First-principles data

According to DFT (r2SCAN), Zr replacing Mo (Zr_Mo) in wolframite-type zinc molybdenum oxide (site fraction 1/4) has a unit-cell parameter a of 4.692 angstrom, a lattice constant b of 5.706 angstrom, a c lattice constant of 4.949 angstrom, a mean distance between the dopant and its 4 nearest neighbours of 2.026 angstrom and an atomic volume change ΔΩ/Ω0 of 1.344 %. At the DFT (r2SCAN) level, CsTcF6 (R-3m) shows a unit-cell parameter a of 7.950 angstrom, a c lattice constant of 7.935 angstrom, a mass density of 3.955 g/cm^3, a mean NN distance of 2.027 angstrom and an avg. distance from Cs to its 12 NNs of 3.162 angstrom. At the DFT (r2SCAN) level, Cd replacing In (Cd_In) in TiAuIn2 (P4/mmm, No. 123) (site fraction 1/16) shows a unit-cell parameter a of 4.312 angstrom, a c lattice constant of 4.107 angstrom, a mean distance between the dopant and its 12 nearest neighbours of 2.992 angstrom and an atomic volume change ΔΩ/Ω0 of -0.215 %. At the DFT (r2SCAN) level, Ca replacing La (Ca_La) in LaPdP (P63/mmc, No. 194) (site fraction 1/8) shows a unit-cell parameter a of 4.258 angstrom, a mean distance between the dopant and its 12 nearest neighbours of 3.162 angstrom and an atomic volume change ΔΩ/Ω0 of -0.756 %. According to DFT (r2SCAN), RuCuAl2 (Fm-3m, No. 225) has a unit-cell parameter a of 5.935 angstrom. According to DFT (r2SCAN), Y replacing Sn (Y_Sn) in copper zinc tin selenide (Cu2ZnSnSe4) (I-42m, No. 121) (site fraction 1/4) has a unit-cell parameter a of 5.713 angstrom, a c lattice constant of 11.44 angstrom, a mean distance between the dopant and its 4 nearest neighbours of 2.706 angstrom and an atomic volume change ΔΩ/Ω0 of 1.006 %. At the DFT (r2SCAN) level, SrRhAuGa2 (Cmme, No. 67) shows a unit-cell parameter a of 6.210 angstrom, a lattice constant b of 6.221 angstrom and a c lattice constant of 10.43 angstrom. At the DFT-PBEsol level, NaSi6 (Cmcm) shows a unit-cell parameter a of 4.129 angstrom, a lattice constant b of 10.50 angstrom, a c lattice constant of 12.17 angstrom, a mass density of 2.410 g/cm^3, a mean NN distance of 2.480 angstrom and an avg. distance from Si to its 4 NNs of 2.375 angstrom. As measured, NaSi6 (Cmcm) has a = 4.081, b = 10.579, c = 12.275 Å (on the paper's own axes) and a density of 2.395 g/cm³. According to hybrid DFT (HSE06), Ag replacing Si (Ag_Si) in zinc orthosilicate phase II (site fraction 1/8) has a unit-cell parameter a of 7.053 angstrom, a c lattice constant of 6.560 angstrom, a mean distance between the dopant and its 4 nearest neighbours of 2.013 angstrom and an atomic volume change ΔΩ/Ω0 of 2.046 %. According to DFT-PBEsol, MgFe6P4 (P-6m2, No. 187) has a unit-cell parameter a of 6.505 angstrom and a c lattice constant of 3.319 angstrom. According to DFT-PBEsol, a (11-20)-oriented film of LiSn3BiTe5 (thickness t ≈ 9 Å (ordered-cell indices)) has a unit-cell parameter a of 7.626 angstrom, a lattice constant b of 18.21 angstrom, a mean NN distance of 2.889 angstrom and a z_max − z_min of the atomic positions of 6.915 angstrom. According to DFT (r2SCAN), Au replacing Ag (Au_Ag) (site 3 of 3) in AgAl (P3m1, No. 156) (16.7% Au doping) has a unit-cell parameter a of 2.948 angstrom, a c lattice constant of 13.20 angstrom, a mean distance between the dopant and its 12 nearest neighbours of 2.875 angstrom and an atomic volume change ΔΩ/Ω0 of 0.208 %. According to DFT (r2SCAN), TaNb3C2N2 (P-6m2) has a unit-cell parameter a of 3.032 angstrom, a c lattice constant of 10.95 angstrom, a mass density of 9.746 g/cm^3, a mean NN distance of 2.197 angstrom and a smallest interatomic separation of 2.183 angstrom. According to hybrid DFT (HSE06), Au replacing Ga (Au_Ga) in delafossite copper(I) gallium oxide (R-3m, No. 166) (14.3% Au doping) has a unit-cell parameter a of 3.029 angstrom, a c lattice constant of 17.16 angstrom, a mean distance between the dopant and its 6 nearest neighbours of 2.172 angstrom and an atomic volume change ΔΩ/Ω0 of 3.474 %. At the DFT (r2SCAN) level, La4Te3S (R-3m) shows a unit-cell parameter a of 4.442 angstrom and a c lattice constant of 44.84 angstrom. According to DFT (r2SCAN), Cd replacing Al (Cd_Al) in Co2AlSi2 (P-3m1, No. 164) (site fraction 1/9) has a unit-cell parameter a of 3.921 angstrom, a c lattice constant of 4.584 angstrom, a mean distance between the dopant and its 6 nearest neighbours of 2.462 angstrom and an atomic volume change ΔΩ/Ω0 of 1.435 %. At the DFT (r2SCAN) level, HfRuCo4 (F-43m, No. 216) shows a unit-cell parameter a of 6.733 angstrom, a mass density of 11.21 g/cm^3, a mean NN distance of 2.509 angstrom and an avg. distance from Hf to its 16 NNs of 2.821 angstrom. According to DFT (r2SCAN), Ni2GeSi (Pmc21, No. 26) has a unit-cell parameter a of 3.377 angstrom, a lattice constant b of 5.707 angstrom, a c lattice constant of 5.229 angstrom, a mass density of 7.188 g/cm^3, a mean NN distance of 2.292 angstrom and a smallest interatomic separation of 2.268 angstrom. According to DFT (r2SCAN), MgCu8In3 (Cm, No. 8) has a unit-cell parameter a of 8.588 angstrom, a lattice constant b of 4.954 angstrom and a c lattice constant of 8.622 angstrom. At the DFT (r2SCAN) level, Ru replacing Al (Ru_Al) in Al6Ge5 (R-3c, No. 167) (site fraction 1/24) shows a unit-cell parameter a of 11.44 angstrom, a c lattice constant of 11.56 angstrom, a mean distance between the dopant and its 5 nearest neighbours of 2.571 angstrom and an atomic volume change ΔΩ/Ω0 of -1.162 %. According to DFT (r2SCAN), Mo substituting for Ta in Hf2TaAu (P4/mmm) (1 in 8) has a unit-cell parameter a of 3.368 angstrom, a c lattice constant of 6.859 angstrom, a mean distance between the dopant and its 8 nearest neighbours of 2.860 angstrom and an atomic volume change ΔΩ/Ω0 of -0.649 %. At the DFT (r2SCAN) level, zinc-blende gallium(III) antimonide shows a unit-cell parameter a of 6.134 angstrom, a mass density of 5.510 g/cm^3, a mean NN distance of 2.656 angstrom and an avg. distance from Sb to its 4 NNs of 2.656 angstrom. Experimentally, it has a = 6.09 Å (single crystal, 300 K) and a density of 5.62 g/cm³ (298 K). According to DFT (r2SCAN), ZrAuGe2 (P4/mmm, No. 123) has a unit-cell parameter a of 4.339 angstrom and a c lattice constant of 3.797 angstrom. At the DFT (r2SCAN) level, C replacing As (C_As) (site 1 of 3) in Nb2AsP (C2, No. 5) (12.5% C doping) shows a unit-cell parameter a of 10.64 angstrom, a lattice constant b of 11.56 angstrom, a c lattice constant of 4.768 angstrom, a mean distance between the dopant and its 6 nearest neighbours of 2.412 angstrom and an atomic volume change ΔΩ/Ω0 of -2.087 %.